Calculated properties

Compound; Space group; System; experiment; Theory; Remark; Result
HfTi2Se6; R-3; -; -; HSE06+D3(BJ); -; V/N 21.4 Å³/atom
CaAgPtGe2; I-4m2; -; -; optB86b-vdW; -; electronic density of states near the Fermi level (within about 0.2 eV) 0.450 states/eV per atom
MgAg2GeS4; P-42m; lattice fixed to that of MgAg2SnS4; -; hybrid DFT (HSE06); -; computed smallest valence-to-conduction band gap at the same k-point 1.832 eV
SrPd2SiP; I4mm; -; -; DFT (PBEsol); -; electronic density of states near the Fermi level (within about 0.2 eV) 0.444 states/eV per atom
orthorhombic cesium lead bromide; -; [010] axis strained uniaxially by -0.8%; -; hybrid DFT (HSE06); -; computed E_gap 3.76 eV
V2PdN; P63/mmc; -; -; DFT (r2SCAN); -; V/N 11.5 Å³/atom
MgY2GeO6; R-3; -; -; r2SCAN+rVV10; -; conduction-band effective mass 2.42 m_e
Y2SnC; R-3m; -; -; rMS-RPBEl; -; computed E_gap 0.00 eV
SrTiPt2; Cmmm; -; -; DFT (PBEsol); -; V/N 19.2 Å³/atom
LiTlZrF6; P312; (0001) biaxial strain, ε = +1.5%; -; DFT (r2SCAN); -; ε⊥ (normal to the (0001) plane) -1.630 %
Cd3Mg2SeTe4; I-4m2; under an applied pressure of 1 GPa; -; PET-OMAD-S (machine-learned potential); -; V/N 31.6 Å³/atom
Mn4Pd; I4/mmm; -; -; PBEsol+SOC; not the ground state; "electronic density of states near the Fermi level (within about 0.2 eV) 1.343 states/eV per atom; largest single-site spin moment (m_max) 1.407 μ_B; largest orbital moment magnitude on any atom 0.021 μ_B"
Ba2Ca2As2O; I4/mmm; -; -; DFT (r2SCAN); without LO-TO splitting; top zone-centre optical mode 323 cm-1
W2IrPt; Cmmm; -; -; optB88-vdW; -; V/N 15.3 Å³/atom
CsYCdCl6; P312; -; -; DFT (PBEsol); without LO-TO splitting; top zone-centre optical mode 260 cm-1
Rb2HgSe; Fm-3m; -; -; DFT (PBEsol); -; V/N 33.7 Å³/atom
Ru3Ir; Pmm2; -; -; DFT (PBEsol); -; computed E_gap 0.00 eV
copper disulfide (CuS2); Pnnm; -; CuS2 (pyrite, Pa-3): band gap = 0 eV (a metal, no gap); HISS; -; computed E_gap 0.00 eV
BiSAt; P21/m; -; -; DFT (PBEsol); -; static k value 25.8
L10 CoPt; -; ε = +2.4% along [110], all other strain components zero; -; PBEsol+DMFT; -; "largest lasting magnetic moment of any d shell in the paramagnetic regime 1.532 μ_B; maximum equal-time d-shell moment 1.896 μ_B; quasiparticle mass enhancement 3.811"
Cu2HgSiSe3S; Cm; -; -; DFT (r2SCAN); -; "volumetric mass density 5.990 g/cc; average distance from each atom to its closest neighbor 2.301 Å; lattice parameter a 8.023 Å; unit-cell edge length b 8.051 Å; unit-cell parameter c 6.668 Å; angle between the a and c axes of the conventional cell 126.5 deg"
PtRh2Al4; Cmmm; -; -; PET-OMat-S (machine-learned potential); -; "modulus of rigidity (Hill average) 74.03 GPa; modulus of elasticity (Hill average) 192.0 GPa; Poisson's ratio (Voigt–Reuss–Hill average) 0.297; isotropic aggregate VP 5.684 km/s; transverse elastic wave velocity in the polycrystal 3.055 km/s; ΘD (elastic) 409.8 K"
ZrTiTe4Br4; C2; -; -; r2SCAN+D3(BJ); -; computed E_gap 0.38 eV
Ba3CdSn2O8; Pm; -; -; r2SCAN+D3(BJ); -; conduction-band effective mass 0.36 m_e
L12 FePd3; -; under biaxial strain of +4.5% in the (110) plane, other dimensions fixed; unstrained FePd3 (ordered AuCu3 type, Pm-3m): ordered moment = 2.73 μB (for Fe); WC; -; "electronic density of states near the Fermi level (within about 0.2 eV) 0.914 states/eV per atom; Fermi velocity averaged over the Fermi surface 2.881 10⁵ m/s; spin polarisation near the Fermi level -48.80 %; largest single-site spin moment (m_max) 3.390 μ_B"
TiNbSi2As2; P4mm; -; -; hybrid DFT (HSE06); -; formation energy -0.71 eV per atom
Pd2Au; I4/mmm; -; -; BLYP; -; "electronic density of states near the Fermi level (within about 0.2 eV) 1.512 states/eV per atom; Fermi velocity averaged over the Fermi surface 2.514 10⁵ m/s"
Ge2Bi2Te5; R3m; -; -; hybrid DFT (HSE06); -; computed smallest valence-to-conduction band gap at the same k-point 0.553 eV
Hf2S; P63/mmc; +1.5% biaxial strain in the (0001) plane; -; rev-vdW-DF2; -; "electronic density of states near the Fermi level (within about 0.2 eV) 0.415 states/eV per atom; strain energy Es 5.618 meV/atom; average of the two in-plane principal stresses (tension taken as positive) 3.259 GPa"
TiPt2; Immm; -; -; r2SCAN+SOC; -; formation energy -0.92 eV per atom
Ga4Al2Sb3As3; P-4m2; -; -; GW (G0W0@r2SCAN); -; computed E_gap 1.08 eV
HfTiFe4; F-43m; -; -; AM05; doubtful; "electronic density of states near the Fermi level (within about 0.2 eV) 1.013 states/eV per atom; spin polarisation near the Fermi level -10.62 %; largest single-site spin moment (m_max) 1.674 μ_B"